DFT results

When NiTe2 (P-3m1) is measured, the volume is 22.94 Å³/atom (diffraction). Calculations on NiTe2 (Pnnm) with r²SCAN yield an average volume per atom of 22.8 Å^3/atom.
Calculations on Zr8PtFe7F48 (C2/m) with r2SCAN+U (remark: the magnetic order is undecided) yield a net magnetic moment μ of 0.06 μ_B/atom.
With r2SCAN+rVV10, we obtain for Mg8Hg7RuSe8S7Cl (Cm) a crystal density of 5.26 g/cm^3, an energy above the lowest-energy combination of other phases of 213 meV per atom and a cohesion energy of 3.03 eV per atom.
With r²SCAN, we obtain for Th4CaN4 (P2/m) a crystal density of 9.85 g/cm^3, an energy above the lowest-energy combination of other phases of 108 meV per atom, a cohesion energy of 6.43 eV per atom and an electronic density of states at the Fermi level N(EF) of 0.42 per eV per atom.
Calculations on Cs3OPF6 (P4/mbm) with HSE yield a calculated band gap of 2.08 eV.
Calculations on the (01-18) face of Zr6Hf2N (P-3m1) with r²SCAN yield a surface energy γ of 1.89 J/m2.
Calculations on InYTe2 (R-3m) with r2SCANh yield a formation energy per atom of -1.20 eV per atom.
With r²SCAN, we obtain for Y3InSbAsTe2 (R3m) an average surface energy γ_avg of the Wulff particle of 0.29 J/m2, a proportion of the equilibrium particle surface occupied by the dominant facet type of 59 %, a flatness of the crystal's equilibrium form of 3.56, a degree of elongation of the equilibrium particle shape of 1, a sphericity of the Wulff shape of 0.69 and a formation energy of a 5 nm nanoparticle of -1.272 eV per atom.
With r²SCAN, we obtain for V_Be^{0} in BeIr2SrB (Fdd2) a change in total cell magnetization due to one vacancy of 0.00 μ_B.
Calculations on Ti4In2Sc3Mn2N8 (P-3m1) with r²SCAN yield an average volume per atom of 11.8 Å^3/atom.
Calculations on Zr4CsSi4Te4 (Cmmm) with r²SCAN yield an average volume per atom of 27.4 Å^3/atom.
Calculations on the (010) surface of RbKLi2O2 (C2/m) with r2SCAN+rVV10 yield an EA (semi-local DFT) of -1.43 eV and an ionization energy (IE) calculated with a semilocal XC functional of 1.74 eV.
With a learned potential, on slabs that it relaxed and DFT didn't, we obtain for SnNi2O4 (Fd-3m) a weighted surface energy ⟨γ⟩ from the Wulff construction (slabs optimised with an ML potential, not with DFT) of 1.69 J/m2, a relative area of the predominant {hkl} family on the equilibrium crystal shape (ECS), from MLIP-optimized slabs without DFT reoptimization of 49 %, a flatness of the Wulff polyhedron based on surface slabs relaxed only with a machine-learned force field of 1, an equilibrium morphology elongation (slabs optimised with an ML potential, not with DFT) of 1 and a Wulff particle sphericity Ψ (surface slabs relaxed by a machine-learning force field, not DFT) of 0.95.
With r²SCAN, we obtain for Ta28ScSb4Se4 (P-42m) an average surface energy γ_avg of the Wulff particle of 0.88 J/m2, a proportion of the equilibrium particle surface occupied by the dominant facet type of 65 %, a flatness of the crystal's equilibrium form of 3.89, a degree of elongation of the equilibrium particle shape of 1, a sphericity of the Wulff shape of 0.68 and a formation energy of a 5 nm nanoparticle of -0.049 eV per atom.
With r²SCAN, we obtain for LiLaH2O (Pnma) a net magnetic moment μ of 0.00 μ_B/atom.
With r²SCAN, we obtain for V_Mn^{0} in Al5Co4Mn (R-3m) a change in total cell magnetization due to one vacancy of 0.01 μ_B.
Calculations on the (001) face of Pt2PdCo (P4/mmm) with r²SCAN yield a surface energy γ of 1.72 J/m2.
With r2SCAN+rVV10, we obtain for TiS5 (Cmcm) a net magnetic moment μ of 0.00 μ_B/atom.
Calculations on CuGdSrSe3 (Pnma) with r2SCAN+rVV10 yield an incompressibility of 53 GPa.
With HSE, we obtain for Zn8Mg31PbO40 (I4/m) a calculated smallest direct band-gap energy Eg,dir of 3.24 eV and a calculated band gap with SOC of 3.05 eV.
Calculations on TaSrN2 (P4/nmm) with r²SCAN yield a net magnetic moment μ of 0.00 μ_B/atom.
With GGA-PBEsol, we obtain for Ni3CsGe2Si2 (R-3m) a formation energy per atom of -0.34 eV per atom.
With r²SCAN, we obtain for Ag3Po2 (P-421m) a shear elastic modulus of 7 GPa and a Young's modulus of elasticity of 20 GPa.
Calculations on He_i in double perovskite RuGdSr2O6 with r²SCAN (remark: in a cell of 20 atoms) yield a He–host binding energy for a single guest atom of -1.29 eV and a partial atomic volume of a single added He atom of 6.9 Å3.
With r2SCANh, we obtain for Ti3B8O6N8 (P-3) a net magnetic moment μ of 0.00 μ_B/atom.
Calculations on the (0001) face of Sn3Ca (R-3m) with r²SCAN yield a r2SCAN-calculated energy of nondissociative adsorption of NH3 of -0.49 eV.
With r²SCAN, we obtain for NiY2Ge3 (Fddd) an incompressibility of 99 GPa.
With r²SCAN, we obtain for H_i in InCd2Pd (P6_3/mmc) a H–host binding energy for a single guest atom of -0.57 eV, a partial atomic volume of a single added H atom of 4.5 Å3 and a Δμ_tot of the cell upon incorporation of a single H atom of 0.00 μ_B.
With r²SCAN, we obtain for W10Ti3C13 (P-6) (remark: the magnetic order is undecided) a largest site-resolved magnetic moment of 0.20 μ_B, a magnetization of 0.00 T, an abs((N_↑ − N_↓)/(N_↑ + N_↓)) at EF of 0.00 % and an energy by which FM order is favored over the best competing order of -2 meV per magnetic atom.
Calculations on AgBiF4 (P4/mmm) with r2SCAN, harmonic yield a r2SCAN frequency of the lowest optical mode at Γ (negative values denote imaginary frequencies) of 57 cm^-1, a max. phonon frequency at q = 0 (r2SCAN, without NAC) of 372 cm^-1, a lowest phonon frequency at cell-doubling wave vectors from r2SCAN (negative values denote imaginary modes) of 32 cm^-1, a largest imaginary phonon frequency (r2SCAN, given as negative, 0 if none) of 0 cm^-1, an ω_max (r2SCAN) of 422 cm^-1 and a first moment of the normalized r2SCAN phonon density of states of 181 cm^-1.
Calculations on Mo2HgTe4 (P-3m1) with r2SCAN+rVV10 yield an average volume per atom of 26.7 Å^3/atom.
Calculations on W2Ta2KN5 (P-6m2) with r²SCAN yield a proportion of the equilibrium particle surface occupied by the dominant facet type of 64 %, a degree of elongation of the equilibrium particle shape of 1, a sphericity of the Wulff shape of 0.73 and a formation energy of a 5 nm nanoparticle of -0.727 eV per atom.